Computed values

At the DFT-r2SCAN level, orthorhombic ReIrAl3 (Cmcm, no. 63) shows a net magnetization of 0.00 μ_B/atom.

At the DFT-HSE06 level, Sr2AlHF6 (Pnma) shows a calculated energy gap of 6.08 eV.

According to r2SCAN+rVV10, tetragonal CsGaTe2 (I-42d, no. 122) has a calculated Eg^dir of 1.66 eV.

At the r2SCAN+U level, monoclinic Sr2CoMoO6 (C2/m, no. 12) shows a calculated Eg^dir of 1.95 eV.

According to r2SCAN+rVV10, tetragonal CaLa2O2F4 (I4/mmm, no. 139) has a net magnetization of 0.00 μ_B/atom.

According to DFT-HSE06, trigonal CuZn2RhO4 (P-3m1, no. 164) has a net magnetization of 0.00 μ_B/atom.

At the r2SCAN+rVV10 level, monoclinic Ni25Bi15S16 (Pm, no. 6) shows a ΔEf of -0.31 eV/atom.

According to r2SCAN+rVV10, the (201) surface of monoclinic Tl3ScIn2Se6 (C2/m, no. 12) has a surface energy per unit area of 0.40 J m⁻².

According to DFT-r2SCAN, rhombohedral CuSc3O6 (R3, no. 146) has a calculated energy gap of 1.25 eV.

At the the study of doping limits (r2SCAN, against HSE06's band edges) level, orthorhombic AgZn6AlTe2S6 (Pmn21, no. 31) shows an n-type dopability limit below the conduction-band minimum (CBM) of 1.12 eV, a p-type pinning level E_pin − E_VBM of 0.73 eV and a lower of the two doping limits, each measured into the gap from its band edge of 0.73 eV.

At the DFT-r2SCAN level, Mg4TiMo3O12 (Cm) shows a cell volume per atom of 10.9 A^3/atom.

At the DFT-r2SCAN level, monoclinic ZnSc4In2SnS12 (P21, no. 4) shows a ΔEf of -1.40 eV/atom.

At the DFT-r2SCAN level, K2BeF4 (Pnma) shows a weighted surface energy of the Wulff shape of 0.36 J m⁻², a Wulff area fraction of the main facet family of 23 %, a flatness of the Wulff polyhedron of 1.08, a crystal elongation from the Wulff construction of 1.01, a Wulff shape sphericity Ψ of 0.94 and a ΔEf (5 nm particle) of -3.281 eV/atom.

At the DFT-r2SCAN level, orthorhombic NaLaSiO4 (Pnma, no. 62) shows a density of 4.15 g cm⁻³, a ΔE vs. competing phases of 5 meV/atom and a crystal binding energy relative to isolated atoms of 6.15 eV/atom.

At the DFT-r2SCAN level, trigonal ScHf3W2C6 (P3m1, no. 156) shows a density of 12.19 g cm⁻³, a ΔE vs. competing phases of 39 meV/atom, a crystal binding energy relative to isolated atoms of 7.78 eV/atom and an electronic density of states at the Fermi level N(EF) of 0.28 per eV per atom.

At the DFT-HSE06 level, Sr5CaIr4O18 (Pc) shows a calculated Eg^dir of 2.27 eV.

According to DFT-r2SCAN, cubic Dy2Ti2O7 (Fd-3m, no. 227) (remark: 4f moments left out) has a net magnetization of 0.00 μ_B/atom.

At the DFT-r2SCAN level, orthorhombic Sc3Mg6ReAg8Sn9 (Imm2, no. 44) shows a cell volume per atom of 22.7 A^3/atom.

According to r2SCANh, orthorhombic RbTi2N3 (Cmc21, no. 36) has a ΔEf of -1.38 eV/atom.

According to DFT-r2SCAN, orthorhombic SrNd2Ga2O7 (Cmcm, no. 63) has a modulus of elasticity in shear of 81 GPa and a tensile modulus of 209 GPa.

At the r2SCAN+D4 level, zeta-V2O5 (C2/m, no. 12) shows a compression modulus of 58 GPa. When V2O5 (Pmmn) is measured, the bulk modulus is 50 GPa.

According to r2SCAN+D4, triclinic La6Sn6V5S22 (P-1, no. 2) has a ΔEf of -1.53 eV/atom.

At the DFT-HSE06 level, trigonal Na2SrO2 (P-3m1, no. 164) shows a calculated energy gap of 4.30 eV.

According to DFT-r2SCAN, triclinic AlF3 (P-1, no. 2) has a cell volume per atom of 10.9 A^3/atom. Experiment gives AlF3 (R-3c) a volume of 10.92 Å³/atom (diffraction).